Q: What does r2SCAN meta-GGA give for ordered Si$_{0.5}$Ge$_{2.5}$N$_4$ in Pm (-0.75% biaxial strain in the (010) plane)?
A: The cell length a is 7.909 Å, the b is 3.062 Å, the c lattice constant is 7.924 Å, the density ρ is 5.024 g/cm^3, the average distance from each atom to its closest neighbor is 1.799 Å and the shortest Si nearest-neighbour distance is 1.725 Å.

Task: estimate the GGA-PBE result for intermetallic PdNi$_2$ in I4/mmm (no spin).
Answer: cell length a 2.675 Å, c lattice constant 10.39 Å, density ρ 9.997 g/cm^3 and average distance from each atom to its closest neighbor 2.502 Å

Q: What does r2SCAN meta-GGA give for ordered PbSe$_{0.5}$Te$_{0.5}$ in P4mm (+0.5% uniaxial strain along [001])?
A: The cell length a is 4.500 Å, the c lattice constant is 6.488 Å, the density ρ is 7.850 g/cm^3, the average distance from each atom to its closest neighbor is 3.028 Å, the shortest Te nearest-neighbour distance is 3.143 Å and the d$_{max}$ from Te to its first coordination shell is 3.345 Å.

Task: estimate the GGA-PBEsol result for strontium magnesium selenide (SrMgSe$_2$) in R$\bar{3}$m (-1.5% biaxial strain in the (0001) plane).
Answer: cell length a 4.063 Å, c lattice constant 20.39 Å, density ρ 4.611 g/cm^3, average distance from each atom to its closest neighbor 2.837 Å, shortest Sr nearest-neighbour distance 3.034 Å and d$_{max}$ from Sr to its first coordination shell 3.034 Å

In the lab, unstrained Ti2O (anti-CdI2 type, P-3m1) shows a = 2.959 Å (298 K). In the lab, unstrained Ti2O (hexagonal, P-3m1) shows a density of 5 g/cm³ (X-ray density).
Task: estimate the GGA-PBE result for anti-CdI2-type dititanium oxide (-3% biaxial strain in the (0001) plane).
Answer: cell length a 2.890 Å, c lattice constant 4.910 Å, density ρ 5.224 g/cm^3, average distance from each atom to its closest neighbor 2.135 Å, shortest O nearest-neighbour distance 2.135 Å and d$_{max}$ from O to its first coordination shell 2.135 Å

Task: estimate the GGA-PBE result for Mn₂YGe₂C in #123 (magnetic ordering: ferromagnetic).
Answer: cell length a 3.924 Å, c lattice constant 5.452 Å, density ρ 7.044 g/cm^3 and average distance from each atom to its closest neighbor 2.255 Å

Task: estimate the GGA-PBEsol result for TaSi2C3 in P3m1 (-0.5% biaxial strain in the (0001) plane).
Answer: cell length a 3.141 Å, c lattice constant 8.065 Å, density ρ 6.581 g/cm^3, average distance from each atom to its closest neighbor 1.925 Å, shortest Ta nearest-neighbour distance 2.035 Å and d$_{max}$ from Ta to its first coordination shell 2.154 Å

In the lab, NbN (P-6m2) shows a = 2.94, c = 2.79 Å (diffraction). In the lab, NbN (B1 (NaCl), Fm-3m) shows a density of 8.43 g/cm³.
Task: estimate the GGA-PBEsol result for WC-type NbN in P-6m2.
Answer: cell length a 2.934 Å, c lattice constant 2.856 Å, density ρ 8.339 g/cm^3, average distance from each atom to its closest neighbor 2.215 Å, shortest Nb nearest-neighbour distance 2.215 Å and d$_{max}$ from Nb to its first coordination shell 2.215 Å

Q: What does GGA-PBEsol give for ordered Mg$_{0.75}$Cd$_{0.25}$O in Pm$\bar{3}$m?
A: The cell length a is 4.395 Å, the density ρ is 4.875 g/cm^3, the average distance from each atom to its closest neighbor is 2.198 Å, the shortest Mg nearest-neighbour distance is 2.198 Å and the d$_{max}$ from Mg to its first coordination shell is 2.198 Å.

Task: estimate the PBE+U result for potassium aluminum chromium oxide (KAlCrO$_4$) in Imm2.
Answer: cell length a 5.694 Å, b 8.539 Å and c lattice constant 9.766 Å

As measured, CdP2 (Pna21) has a = 9.9, b = 5.408, c = 5.171 Å (diffraction, on the paper's own axes) and a density of 4.19 g/cm³ (α, single crystal, directly measured density).
Task: estimate the GGA-PBEsol result for cadmium diphosphide in Pna2$_1$.
Answer: cell length a 9.867 Å, b 5.389 Å, c lattice constant 5.157 Å, density ρ 4.224 g/cm^3 and average distance from each atom to its closest neighbor 2.291 Å

Task: estimate the PBE+D3(BJ) result for In4Se3S in P3m1.
Answer: cell length a 3.994 Å, c lattice constant 16.62 Å, density ρ 5.266 g/cm^3 and average distance from each atom to its closest neighbor 2.630 Å

Task: estimate the GGA-PBE result for titanium molybdenum nitride (TiMoN$_2$) in P3m1.
Answer: cell length a 3.092 Å, c lattice constant 5.791 Å, density ρ 5.949 g/cm^3 and average distance from each atom to its closest neighbor 1.949 Å

Experiment gives Pd2Si (P-62m) at ambient pressure a density of 9.59 g/cm³.
Task: estimate the r2SCAN meta-GGA result for palladium silicide in P6$_3$/mmc (at 6 GPa).
Answer: cell length a 4.142 Å, c lattice constant 5.538 Å, density ρ 9.722 g/cm^3 and average distance from each atom to its closest neighbor 2.516 Å

Q: What does GGA-PBEsol give for intermetallic CoAl$_3$ in Pm$\bar{3}$m (+2.4% uniaxial strain along [111])?
A: The cell length a is 3.777 Å, the density ρ is 4.313 g/cm^3, the average distance from each atom to its closest neighbor is 2.644 Å, the shortest Co nearest-neighbour distance is 2.644 Å, the d$_{max}$ from Co to its first coordination shell is 2.698 Å and the mean lateral strain ε$_{lat}$ is -0.647 %.

Task: estimate the GGA-PBEsol result for ordered In$_{0.5}$Al$_{0.5}$P in P$\bar{4}$m2 (+2.4% uniaxial strain along [001]).
Answer: cell length a 3.976 Å, c lattice constant 5.801 Å, density ρ 3.690 g/cm^3, average distance from each atom to its closest neighbor 2.426 Å, shortest Al nearest-neighbour distance 2.390 Å and d$_{max}$ from Al to its first coordination shell 2.390 Å

In the lab, Ba2CdB6O12 (R-3) shows a = 7.143, c = 17.405 Å (X-ray diffraction).
Q: What does GGA-PBE give for Ba$_2$CdB$_6$O$_{12}$ in R$\bar{3}$?
A: The cell length a is 7.232 Å, the c lattice constant is 17.86 Å, the density ρ is 3.966 g/cm^3, the average distance from each atom to its closest neighbor is 1.545 Å, the shortest Ba nearest-neighbour distance is 2.806 Å and the d$_{max}$ from Ba to its first coordination shell is 3.010 Å.

Task: estimate the GGA-PBEsol result for Sn$_3$Ge$_3$Se$_3$TeS$_2$ in Amm2 (at 0.5 GPa).
Answer: cell length a 5.769 Å, b 5.750 Å, c lattice constant 17.22 Å, density ρ 5.829 g/cm^3, average distance from each atom to its closest neighbor 2.714 Å and shortest Sn nearest-neighbour distance 2.649 Å

Q: What does DFT-LDA give for RbPbBr3 in Pm-3m (at 2 GPa)?
A: The cell length a is 5.621 Å, the density ρ is 4.978 g/cm^3, the average distance from each atom to its closest neighbor is 3.043 Å and the average distance from the Br site to its 2 nearest neighbors is 2.811 Å.

Q: What does GGA-PBEsol give for Cs2AuBiBr6 in P4/mmm (at 2 GPa)?
A: The cell length a is 5.493 Å, the c lattice constant is 11.10 Å, the density ρ is 5.705 g/cm^3, the average distance from each atom to its closest neighbor is 2.929 Å, the shortest Au nearest-neighbour distance is 2.747 Å and the d$_{max}$ from Au to its first coordination shell is 2.748 Å.

Q: What does GGA-PBE give for ordered Zr$_{0.25}$Ti$_{0.75}$O$_2$ in Pm?
A: The cell length a is 6.096 Å, the b is 3.836 Å, the c lattice constant is 9.248 Å, the density ρ is 2.786 g/cm^3, the average distance from each atom to its closest neighbor is 1.872 Å and the β (conventional cell) is 90.78 deg.

Task: estimate the PBE+D3(BJ) result for gallium aluminum oxide (GaAlO$_3$) in R3m.
Answer: cell length a 3.018 Å, c lattice constant 19.73 Å, density ρ 4.631 g/cm^3, average distance from each atom to its closest neighbor 1.858 Å, shortest Ga nearest-neighbour distance 1.838 Å and d$_{max}$ from Ga to its first coordination shell 1.840 Å

Q: What does rev-vdW-DF2 give for WMoTe4 in P-6m2?
A: The cell length a is 3.535 Å, the c lattice constant is 14.09 Å, the density ρ is 8.607 g/cm^3, the average distance from each atom to its closest neighbor is 2.734 Å, the shortest Te nearest-neighbour distance is 2.731 Å and the d$_{max}$ from Te to its first coordination shell is 2.737 Å.

Q: What does GGA-PBEsol give for lead manganese sulfide (Pb$_2$MnS$_3$) in C2/m (+0.8% biaxial strain in the (100) plane)?
A: The cell length a is 6.773 Å, the b is 3.957 Å, the c lattice constant is 10.01 Å, the density ρ is 7.001 g/cm^3, the average distance from each atom to its closest neighbor is 2.755 Å and the shortest S nearest-neighbour distance is 2.601 Å.